Calculated properties

r2SCAN meta-GGA run on V10Si6C [#162], Ta_{V} (site 3 of 3), substitution level 1/20 finished: near-Fermi-level density of states (DOS, window half-width ≈ 0.4 eV) = 0.643 states/eV per atom
HSE12s run on GaRhZr [#189], (10-10) surface plane, 6.2 Å thick film (remark: doubtful: it includes the strain energy of another functional's geometry) finished: surface energy σ = 2.18 J m-2
r²SCAN+rVV10 run on YTi2Co2 [I4/mmm] finished: near-Fermi-level density of states (DOS, window half-width ≈ 0.2 eV) = 0.735 states/eV per atom
HSE06 hybrid DFT run on 1T-palladium diselenide [#164], (11-20) surface plane, 7.5 Å thick film (remark: doubtful: it includes the strain energy of another functional's geometry) finished: surface energy σ = 0.66 J m-2
DFT (PBEsol) run on Sn5Ge4Si3 [#6] finished: computed HOMO-LUMO energy gap ΔE_HL = 0.000 eV
r2SCAN meta-GGA run on In2Ti3 [#166], (10-11) surface plane, 11.7 Å thick film (remark: doubtful) finished: near-Fermi-level density of states (DOS, window half-width ≈ 0.2 eV) = 0.609 states/eV per atom, spin polarization near E_F = 7.75 %, maximum spin magnetic moment on a single atom = 1.074 μB
DFT (PBEsol) run on K4OBr2 [I4/mmm], (100) surface, 12.8 Å film finished: surface energy σ = 0.19 J m-2
r²SCAN+rVV10+SOC run on molybdenum monophosphide (MoP) [#156], La_{Mo}, substitution level 1/18 finished: near-Fermi-level density of states (DOS, window half-width ≈ 0.4 eV) = 0.414 states/eV per atom
optPBE-vdW run on β′-Mg9Si5, Cd_{Mg} (4-fold site), substitution level 1/18 (remark: doubtful: it includes the strain energy of another functional's geometry) finished: substitution energy = 0.55 eV
HSE12s run on rubidium bisulfide (RbHS) [#11], (0 1 0) surface plane, 20.2 Å thick film finished: electron affinity (EA) = 1.42 eV
r2SCAN meta-GGA run on ScYTe [#129], (1 0 0) surface plane, 10.5 Å thick film finished: average distance from each atom to its closest neighbor = 3.063 Å, slab thickness between the outermost nuclei = 8.796 Å, separation of the closest pair of atoms = 3.017 Å
r2SCAN meta-GGA run on NbTa2O6 [#136], Va_{Ta}[0], supercell size: 36 atoms finished: average outward breathing displacement of the defect's nearest neighbours = 0.163 Å, largest atomic shift in the host crystal = 0.383 Å
optB88-vdW run on Zr12HfMg3 [#123], Mg_{Zr}[0] (site 5 of 5), supercell size: 32 atoms, reference: pure elements (remark: doubtful: it includes the strain energy of another functional's geometry) finished: formation energy E_f = 0.43 eV
DFT (PBEsol) run on Pd8SbSe2 [#12], (1 0 0) surface plane, 13.9 Å thick film finished: vacuum work function = 4.77 eV
DFT (PBEsol) run on Cu2Ca2AsSb [#187], Va_{As}[0], supercell size: 24 atoms, reference: pure elements finished: formation energy E_f = 3.58 eV
r2SCAN meta-GGA run on BiVO4 [Pbcn] finished: mean atomic volume = 13.3 Å³/atom; vs observed: volume 13.46 Å³/atom (diffraction)
DFT-LDA run on VPt7 [I4/mmm], (100) surface, 3.9 Å film finished: vacuum work function = 5.66 eV
HSE06 hybrid DFT run on CuNiYLa [#38], Va_{Y}[0], supercell size: 24 atoms finished: near-Fermi-level density of states (DOS, window half-width ≈ 0.4 eV) = 0.646 states/eV per atom
HSE06 hybrid DFT run on RhHgF6 [#148], Au_{Hg}, substitution level 1/4 (remark: doubtful: the run may have ended in a false, metastable or unconverged electronic or spin state) finished: computed maximum gap around the Fermi energy = 1.354 eV, computed HOMO-LUMO energy gap ΔE_HL = 0.000 eV
r2SCAN meta-GGA run on zinc monoxide (ZnO) [#160], (11-20) surface plane, 9.7 Å thick film (remark: doubtful: the cell isn't fully relaxed) finished: E_vac − E_VBM = 6.15 eV; vs observed: ZnO (P63mc): ionisation energy 7.82 eV (photoemission threshold)
M08-HX run on SnTl2SrCl6 [#146], Cd_{Tl} (site 2 of 2), substitution level 1/8 (remark: doubtful) finished: computed maximum gap around the Fermi energy = 3.211 eV
DFT (PBEsol) run on Ga2Ti2O7 [P21/c], Cd substituting for Ga, 1 in 8 (remark: doubtful: the moment doesn't fit the electron count, so bands are partly filled on this k-mesh) finished: computed maximum gap around the Fermi energy = 3.119 eV, computed HOMO-LUMO energy gap ΔE_HL = 0.000 eV
DFT-LDA run on AgV4Te8 [#216], (0 0 1) surface plane, 10.9 Å thick film finished: vacuum work function = 5.24 eV
DFT (PBEsol) run on CsCaMnCl6 [C2], (100) surface, 13.8 Å film finished: maximum spin magnetic moment on a single atom = 3.559 μB
HSE06 hybrid DFT run on magnesium orthogermanate (Mg2GeO4) [#164] finished: mean atomic volume = 11.0 Å³/atom; vs observed: Mg2GeO4 (Fd-3m): volume 10.01 Å³/atom (diffraction)
rVV10 run on CdPSe2S [#12] finished: arithmetic mean of the Voigt and Reuss shear moduli = 14.06 GPa, Young's modulus (Voigt–Reuss–Hill average) = 36.47 GPa, Poisson's ratio (Voigt–Reuss–Hill average) = 0.297
r2SCAN meta-GGA run on Cd2Pb4Se3Te3 [#8] finished: cell parameter a = 14.53 Å, cell parameter along the b axis = 4.397 Å, unit cell dimension c = 12.38 Å
DFT (PBEsol) run on Bi2In3Ba2 [#12] (remark: without LO-TO splitting) finished: highest-frequency Γ mode without LO–TO splitting = 132 cm⁻¹
DFT (PBEsol) run on Bi3SnLa8Te4 [#166], Va_{Te}[0] (site 2 of 2), supercell size: 32 atoms finished: near-Fermi-level density of states (DOS, window half-width ≈ 0.4 eV) = 0.529 states/eV per atom
HSE06 hybrid DFT run on AlGaMgSeS2Te [#1] finished: arithmetic mean of the Voigt and Reuss shear moduli = 21.05 GPa, Young's modulus (Voigt–Reuss–Hill average) = 53.70 GPa, alloy formation enthalpy from the P1 parent compounds MgGaAlSe3Te and MgGaAlS3Te = 2.311 meV per atom, Poisson's ratio (Voigt–Reuss–Hill average) = 0.275, longitudinal wave velocity of the polycrystalline aggregate = 4.317 km/s, polycrystalline transverse sound velocity = 2.404 km/s
HSE06 hybrid DFT run on PtNi6Zn2 [C2/m], (100) surface, 7.6 Å film finished: near-Fermi-level density of states (DOS, window half-width ≈ 0.2 eV) = 0.257 states/eV per atom, spin polarization near E_F = 5.28 %, maximum spin magnetic moment on a single atom = 1.025 μB
HSE06 hybrid DFT run on Ag3Mg4 [#148] (remark: doubtful) finished: near-Fermi-level density of states (DOS, window half-width ≈ 0.4 eV) = 0.279 states/eV per atom